Computed values

Ca2MoO5 (space group C2), at 9 GPa / DFT-HSE06 / volume: 13.7 Å³/atom
MgZn2S3 (space group P3m1, trigonal), at 0.5 GPa / DFT-r2SCAN / lattice constant a: 3.859 Å / lattice constant c: 9.483 Å / density: 3.411 g/cm³ / mean distance to the nearest neighbour: 2.344 Å / shortest distance from Mg to its first shell of neighbours: 2.394 Å / longest distance from Mg to its first shell of neighbours: 2.443 Å
Rb3Ag2I5 (space group Immm) / DFT-r2SCAN / hole mass (harmonic mean over directions): 0.873 m_e
TiNbGeC (space group P-3m1, trigonal) / r2SCAN+rVV10 / volume: 13.8 Å³/atom
MgZn3Zr4Rh4 (space group I4mm, tetragonal) / optB88-vdW / density of states within about 0.4 eV of the Fermi level: 0.624 states/eV per atom
MoP2 (space group C2/m), at 3 GPa / DFT (LDA) / density of states within about 0.2 eV of the Fermi level: 0.211 states/eV per atom
SnZrBr6 (space group R-3, rhombohedral) / rSCAN / calculated smallest direct gap: 2.184 eV
CsCl-type KH (space group Pm-3m, cubic), -2.4% biaxial strain in the (001) plane / PBE0 / volume: 18.5 Å³/atom [lab value: unstrained KH (Fm-3m): volume 23.15 Å³/atom (diffraction)]
MgHfN2 (space group I41/amd, tetragonal), +2.4% uniaxial strain along [100] / DFT-PBEsol / calculated smallest direct gap: 0.725 eV
CdHg3ZnTe5 (space group Imm2, orthorhombic), at 2 GPa / r2SCAN0 / calculated smallest direct gap: 1.458 eV
CsK3H4O4 (space group P1, triclinic) / SevenNet-0 (machine-learned potential) / shear modulus (Hill average): 9.89 GPa / Young's modulus (Hill average): 25.91 GPa / highest zone-centre vibration of the computed cell: 3439 cm⁻¹ / energy of mixing from KHO and CsHO in the Cmc21 structure: 19.43 meV/atom / Poisson's ratio (Hill average): 0.309 / longitudinal speed of sound in a polycrystal: 3.590 km/s
TiRh3 (space group Pm-3m, cubic), +3% uniaxial strain along [111], other dimensions held / DFT-r2SCAN / mean distance to the nearest neighbour: 2.701 Å / shortest distance from Ti to its first shell of neighbours: 2.701 Å / longest distance from Ti to its first shell of neighbours: 2.756 Å
PbWO5 (space group Cm) / DFT-r2SCAN / volume: 15.2 Å³/atom
TiTa2WN4 (space group P3m1, trigonal) / DFT-PBEsol / density of states within about 0.2 eV of the Fermi level: 0.264 states/eV per atom / shear modulus (Hill average): 239.6 GPa / Young's modulus (Hill average): 584.7 GPa / elastic constant C11: 657.7 GPa / elastic constant C12: 206.2 GPa / elastic constant C13: 152.9 GPa
cubic perovskite CsCaBr3 (space group Pm-3m), -0.5% uniaxial strain along [001] / AM05 / volume: 37.1 Å³/atom
InAl4As2P3 (space group R3m) / MACE-MPA-0 (machine-learned potential) / formation energy: -0.47 eV/atom
CsMgAgS2 (space group Cmme), -1.5% biaxial strain in the (010) plane / DFT-HSE06 / calculated band gap: 3.34 eV
ZnMnSn (space group P4/nmm, tetragonal) / DFT-r2SCAN (remark: not the ground state) / volume: 18.2 Å³/atom
ScInAl2N4 (space group P2/m, monoclinic) / DFT-HSE06 / calculated band gap: 3.08 eV
MgNbVO2F8 (space group Cm, monoclinic), +1.2% uniaxial strain along [100] / r2SCAN+D3(BJ) / volume: 14.8 Å³/atom
In2BP3 (space group I-4m2, tetragonal) / DFT-r2SCAN / density: 4.523 g/cm³ / mean distance to the nearest neighbour: 2.317 Å / lattice constant a: 3.769 Å / lattice constant c: 17.23 Å / mean distance from the In site to its 4 nearest neighbours: 2.495 Å
Al4As3Sb (space group P-4m2, tetragonal) / r2SCAN+SOC / volume: 24.4 Å³/atom
VAgZn2 (space group P4/mmm) / DFT-r2SCAN / volume: 14.5 Å³/atom
Pt5Ag (space group Cmmm, orthorhombic) / BLYP / volume: 17.0 Å³/atom
Na2AgCl3 (space group Immm, orthorhombic), +2% biaxial strain in the (001) plane / PET-OMat-S+D3(BJ) (machine-learned potential) / lowest optical phonon at the zone centre (negative if imaginary): 49.38 cm⁻¹
LaCu4Zn2 (space group I4/mmm, tetragonal) / PET-OMat-S (machine-learned potential) / bulk modulus: 88 GPa
La2AgZn3 (space group Cm) / DFT-PBEsol / volume: 21.8 Å³/atom
Ba3Sc2ZrS5O4 (space group P1, triclinic) / DFT (LDA) (remark: doubtful: it includes the strain energy of another functional's geometry) / formation energy: -2.83 eV/atom
Ni3Pd (space group Pm-3m, cubic), on the lattice of Ni3Fe / PBEsol+DMFT / calculated band gap: 0.00 eV
full-Heusler MnFe2Ge / PBEsol+DMFT / largest lasting moment of a d shell in the paramagnet: 2.779 μB / largest instantaneous moment of a d shell: 3.097 μB
HfCuSiP (space group P4/nmm, tetragonal) / DFT-PBEsol / resistivity at 300 K: 14.6 μΩ cm
LaGaOSe2 (space group Pbcm, orthorhombic) / r2SCAN+D3(BJ)-ATM / mean electronic relative permittivity: 7.337 / long-wavelength refractive index (mean over directions): 2.709